Simulation summary

Crystal & Symmetry & System & Functional & Remark & Result & experiment \\
\hline
lead tin titanium oxide (Pb$_{2}$SnTiO$_{6}$) & P4mm, no. 99 & - & DFT-r2SCAN & - & electron band mass 0.55 m0 & - \\
CdHgZnSe3 & Imm2 & - & Stillinger-Weber (force field) & - & softest optical mode frequency at q = 0 (negative if unstable) 60.18 cm-1 & - \\
VIr3 & I4/mmm & - & DFT (LDA) & - & electronic density of states near the Fermi level (within about 0.2 eV) 0.751 states/eV per atom; mean Fermi speed 4.181 10⁵ m/s & - \\
tantalum tin sulfide (TaSnS$_{4}$) & P-6m2, no. 187 & - & PBE+D3(BJ) & - & average volume per atom 20.3 Å³ per atom & - \\
Cd$_{4}$Be$_{2}$S$_{3}$Se$_{3}$ & P3m1, no. 156 & - & DFT-PBEsol & - & electron band mass 0.14 m0 & - \\
sphalerite (ZnS) & - & - & DFT-HSE06 & - & calculated direct gap E$_{g}$,dir 3.472 eV & band gap 3.6 eV (β, 0 K) \\
strontium zirconium lead oxide (Sr$_{2}$ZrPbO$_{6}$) & Amm2, no. 38 & constrained to the Sr$_{2}$ZrTiO$_{6}$ lattice & DFT-PBE & - & average nearest-neighbor distance ⟨d$_{NN}$⟩ 2.147 angstrom; avg. NN distance at the Pb site (4 neighbors) 2.045 angstrom & - \\
RbKSn2O3 & R-3m & +1% biaxial strain in the (0001) plane, other dimensions held & SevenNet-0+D3(BJ) (machine-learned potential) & without LO-TO splitting & highest Γ-point phonon frequency 595 cm-1 & - \\
Mg$_{3}$Zn$_{3}$S$_{5}$Se & P3m1, no. 156 & -2.25% uniaxial deformation along [11-20], cell otherwise fixed & HSE06@PBE & - & calculated band gap 2.87 eV & - \\
cesium copper oxide (CsCuO$_{2}$) & Cmcm, no. 63 & ε$_{biax}$ = -0.75% in the (001) plane & DFT-PBEsol & doubtful & static k value 7.1 & - \\
α-Pb$_{3}$V$_{2}$O$_{8}$ & - & - & DFT-PBEsol & - & enthalpy of formation -1.96 eV atom⁻¹ & Pb3V2O8 (P21/c): formation enthalpy -2374 kJ/mol (298 K) \\
zirconium tin oxide (ZrSnO$_{4}$) & P2/c, no. 13 & - & DFT-PBEsol & - & enthalpy of formation -2.52 eV atom⁻¹ & - \\
Co3NiGeSi3 & R3 & +1% biaxial strain in the (0001) plane & GFN1-xTB (tight binding) & - & average volume per atom 11.8 Å³ per atom & - \\
cadmium copper oxide (CdCu$_{3}$O$_{4}$) & Pm, no. 6 & ε$_{biax}$ = +2.4% in the (001) plane & DFT-r2SCAN & - & Fermi-level density of states 0.599 states/eV per atom & - \\
sodium bismuth oxide (Na$_{3}$BiO$_{4}$) & Cmmm, no. 65 & ε$_{biax}$ = -2.4% in the (001) plane, all other strains zero & DFT-PBEsol & - & average nearest-neighbor distance ⟨d$_{NN}$⟩ 2.196 angstrom; shortest Na nearest-neighbour distance 2.300 angstrom; largest Na–ligand distance in the first coordination shell 2.563 angstrom & - \\
CdCoC$_{2}$O$_{6}$ & R-3, no. 148 & - & PBE+U & - & enthalpy of formation -1.72 eV atom⁻¹ & - \\
BaSrZrTiO$_{6}$ & I-4, no. 82 & - & DFT-PBE & doubtful: it includes the strain energy of another functional's geometry & enthalpy of formation -3.18 eV atom⁻¹ & - \\
orthorhombic PtSi & - & - & DFT-PBE & - & average volume per atom 15.4 Å³ per atom & volume 14.95 Å³/atom (diffraction) \\
L10 PdNi & - & - & PET-OMat-S (machine-learned potential) & - & incompressibility 175 GPa & - \\
titanium ruthenium nickel silicide (TiRuNi$_{2}$Si$_{8}$) & Cmmm, no. 65 & - & DFT-PBEsol & - & calculated band gap 0.00 eV & - \\
ordered Ge$_{0.5}$Sn$_{0.5}$C & R3m, no. 160 & uniaxially strained by +2.4% along [0001] & DFT-PBE & - & average volume per atom 15.1 Å³ per atom & - \\
InGaN2 & P-4m2 & - & DFT-PBEsol & - & incompressibility 158 GPa & - \\
Ru-Co-Cu-Al compound Ru$_{2}$Co$_{2}$Cu$_{3}$Al$_{7}$ & P4mm, no. 99 & under 9 GPa & DFT-PBE & doubtful & max. atomic spin moment m$_{s}$ 0.000 μ_B & - \\
ZrWCB & R3m, no. 160 & applied [0001]–[1-100] shear of +1.5% & PET-OMat-S (machine-learned potential) & - & strain-induced change in total energy 1.800 meV per atom; τ 3.228 GPa & - \\